## inverse spinel NiFe₂O₄ (space group #74)
r²SCAN results
highest spin magnetic moment among all atomic sites: 4.104 Bohr magnetons
measured: NiFe2O4 (inverse spinel, Fd-3m): ordered moment = 4.73 μB (for Fe, octahedral B site, neutron diffraction)

## Ca₅MnP₄(010) slab (space group #8), thickness t = 4.0 Å
r²SCAN results
remark: not the ground state
highest spin magnetic moment among all atomic sites: 4.145 Bohr magnetons

## CrSCl (space group #59), two-dimensional structure, layer count 1
HSE06 results
highest spin magnetic moment among all atomic sites: 2.839 Bohr magnetons

## Li₂MnBr₄ (space group #65), cadmium substitutional on lithium, 1 in every 8 substituted
LDA results
highest spin magnetic moment among all atomic sites: 4.573 Bohr magnetons

## CoTeO₃ (space group #62)
r²SCAN results
remark: not the ground state
highest spin magnetic moment among all atomic sites: 2.634 Bohr magnetons

## Cs₂MoOBr₅(100) slab (space group #107), thickness t = 7.5 Å
HSE06 results
highest spin magnetic moment among all atomic sites: 0.478 Bohr magnetons

## NaNpCO₅ (space group #31)
SOGGA11 results
highest spin magnetic moment among all atomic sites: 2.110 Bohr magnetons

## GdCuGa₃(100) slab (space group #107), thickness t = 4.1 Å
PBEsol+SOC results
highest spin magnetic moment among all atomic sites: 6.746 Bohr magnetons
max. abs. orbital moment on a single atom: 0.110 Bohr magnetons

## elpasolite K₂NaCrF₆(110) slab, thickness t = 8.8 Å
HISS results
highest spin magnetic moment among all atomic sites: 2.583 Bohr magnetons

## Yb₂MnS₄ (space group #141), oxygen substitutional on sulfur, 1 in every 16 substituted
GGA-PBEsol results
remark: 4f moments left out
highest spin magnetic moment among all atomic sites: 4.323 Bohr magnetons

## MoO₂Cl₂, hydrogen substitutional on oxygen (site 2 of 2) in a sheet, 1 in every 8 substituted
r²SCAN+rVV10 results
remark: doubtful: the result may have an error that comes from the set-up or the analysis
highest spin magnetic moment among all atomic sites: 0.406 Bohr magnetons

## In₆ReO₁₂ (space group #148), neutral oxygen interstitial, supercell size: 38 atoms
r²SCAN results
remark: doubtful
highest spin magnetic moment among all atomic sites: 0.000 Bohr magnetons

## Mg₃VO₄ (space group #65)
TASK results
highest spin magnetic moment among all atomic sites: 2.671 Bohr magnetons

## Mg3MnO4 (space group I4/mmm), (100) surface, 4.3 Å film
HSE12 results
remark: not the ground state
highest spin magnetic moment among all atomic sites: 4.391 Bohr magnetons

## ScInMnSe3 (space group Cmcm), (110) surface, 11.1 Å film
HSE06 results
remark: not the ground state
highest spin magnetic moment among all atomic sites: 4.333 Bohr magnetons

## Na₂UO₃(010) slab (space group #12), thickness t = 15.3 Å
vdW-DF2 results
highest spin magnetic moment among all atomic sites: 1.914 Bohr magnetons

## CaCrP2O7 (space group P-1)
rMS-RPBEl results
remark: not the ground state
highest spin magnetic moment among all atomic sites: 3.726 Bohr magnetons

## Mn₂Fe₄Pt₃Ni₃ (space group #99)
GGA-PBEsol results
remark: doubtful: differences from other cells or methods may come from unequal k-meshes, smearings or other settings
highest spin magnetic moment among all atomic sites: 3.337 Bohr magnetons

## Tl₂ReCl₂Br₄(001) slab (space group #12), thickness t = 17.7 Å
HSE06 results
remark: not the ground state
highest spin magnetic moment among all atomic sites: 2.099 Bohr magnetons

## K₄ThO₄ (space group #12), neutral thorium on the potassium site (4-fold site), supercell size: 27 atoms
r²SCAN results
highest spin magnetic moment among all atomic sites: 0.020 Bohr magnetons

## HfVO₄(010) slab (space group #14), thickness t = 7.7 Å
HISS results
highest spin magnetic moment among all atomic sites: 1.604 Bohr magnetons

## orthorhombic LaMnO₃
optPBE-vdW results
highest spin magnetic moment among all atomic sites: 3.613 Bohr magnetons
measured: ordered moment = 3.9 μB (perovskite, for Mn)

## MoInO4 (space group P21/c)
r²SCAN results
highest spin magnetic moment among all atomic sites: 0.591 Bohr magnetons

## LaCrS₃(010) slab (space group #62), thickness t = 5.7 Å
r²SCAN results
highest spin magnetic moment among all atomic sites: 2.831 Bohr magnetons

## HNiOCl (space group #8), gold substitutional on nickel, 1 in every 9 substituted
GGA-PBEsol results
highest spin magnetic moment among all atomic sites: 1.533 Bohr magnetons

## GdZnPO(112̄0) slab (space group #166), thickness t = 7.8 Å
GGA-PBEsol results
highest spin magnetic moment among all atomic sites: 6.816 Bohr magnetons

## Na2PbMnCl6 (space group R3)
GGA-PBEsol results
highest spin magnetic moment among all atomic sites: 4.419 Bohr magnetons

## GdPS (space group Pnma)
r²SCAN results
highest spin magnetic moment among all atomic sites: 7.019 Bohr magnetons

## CaMn₂As₂ (space group #164)
r²SCAN+rVV10 results
highest spin magnetic moment among all atomic sites: 4.158 Bohr magnetons

## BaCa3Se4 (space group P63/mmc), neutral Ca interstitial, 48-atom cell
LDA results
highest spin magnetic moment among all atomic sites: 0.000 Bohr magnetons

## alpha-CaB₂H₈ (space group #70), neutral hydrogen vacancy (site 1 of 2), supercell size: 44 atoms
r²SCAN results
remark: doubtful: two programs disagree under PBEsol
highest spin magnetic moment among all atomic sites: 0.332 Bohr magnetons

## Pu2O3 (space group P-3m1)
HSE06 results
highest spin magnetic moment among all atomic sites: 4.242 Bohr magnetons
measured: ordered moment = 0.6 μB (for Pu, below 19 K, by neutron diffraction, on a polycrystal)